YCuSb2 (P4/nmm): theory against experiment

Lattice constant c
- calculated, r²SCAN: 10.05 Å
- lab: 9.893 Å (polycrystal, X-ray powder diffraction refinement)

Lattice constant a
- calculated, r²SCAN: 4.268 Å
- lab: 4.258 Å (polycrystal, X-ray powder diffraction refinement)